Computed values

r²SCAN gives HfN2W (space group P-6m2, hexagonal) (remark: without LO-TO splitting) a highest optical phonon frequency at Γ of 607 1/cm. r²SCAN gives NaCl-type lanthanum monosulphide (remark: without LO-TO splitting) a highest optical phonon frequency at Γ of 258 1/cm. LDA predicts that C2MoTa (space group P-3m1, trigonal) (using the TaNbC2 cell parameters) (remark: without LO-TO splitting) has a highest optical phonon frequency at Γ of 637 1/cm. LDA gives AlB2-type yttrium diboride (space group P6/mmm, hexagonal) (under uniaxial strain of -1% in the [11-20] direction) (remark: without LO-TO splitting) a highest optical phonon frequency at Γ of 663 1/cm. GGA-PBEsol gives Au2PdSn (space group P-6m2, hexagonal) (remark: doubtful; without LO-TO splitting) a highest optical phonon frequency at Γ of 173 1/cm. LDA gives NaCl-type silver monochloride (under 4 GPa pressure) (remark: without LO-TO splitting) a highest optical phonon frequency at Γ of 155 1/cm. Experimentally, AgCl (Fm-3m) at ambient pressure has a highest zone-centre phonon of 119 cm⁻¹ (25 K, far-infrared reflection). PET-OMAD-S (machine-learned potential) gives rock salt lanthanum monophosphide (remark: without LO-TO splitting) a highest optical phonon frequency at Γ of 146 1/cm. GGA-PBEsol predicts that ZnSiN2 (zinc silicon nitride) (space group R3m, rhombohedral) (remark: without LO-TO splitting) has a highest optical phonon frequency at Γ of 1005 1/cm. rev-vdW-DF2 gives alpha-Ta2C (space group P-3m1) (remark: without LO-TO splitting) a highest optical phonon frequency at Γ of 652 1/cm. GGA-PBEsol predicts that Zr2VCN2 (space group P-3m1) (remark: doubtful; without LO-TO splitting) has a highest optical phonon frequency at Γ of 631 1/cm. PET-OMat-S (machine-learned potential) predicts that fluorite-type niobium dihydride (remark: without LO-TO splitting) has a highest optical phonon frequency at Γ of 1282 1/cm. GGA-PBEsol predicts that TlSbTe2 (thallium antimony ditelluride) (space group R-3m, rhombohedral) (remark: without LO-TO splitting) has a highest optical phonon frequency at Γ of 134 1/cm. PET-OMAD-S (machine-learned potential) gives anatase (titanium(IV) oxide) (under 2.5 GPa pressure) (remark: without LO-TO splitting) a highest optical phonon frequency at Γ of 622 1/cm. In the lab, TiO2 (anatase, I41/amd) at ambient pressure shows a highest zone-centre phonon of 639 cm⁻¹ (powder, Raman). GGA-PBEsol gives TaZr2NbN4 (space group P-6m2) (remark: without LO-TO splitting) a highest optical phonon frequency at Γ of 661 1/cm. GGA-PBEsol predicts that NaCl-type sodium iodide (under 1.5 GPa pressure) (remark: without LO-TO splitting) has a highest optical phonon frequency at Γ of 146 1/cm. When NaI (Fm-3m) is measured, the highest zone-centre phonon is 115 cm⁻¹ (film, far-infrared transmission). PET-OMAD-S (machine-learned potential) gives wurtzite boron nitride (remark: without LO-TO splitting) a highest optical phonon frequency at Γ of 1132 1/cm. As measured, BN (hexagonal, P63/mmc) has a highest zone-centre phonon of 1370 cm⁻¹ (Lorentz oscillator parameters from literature infrared data).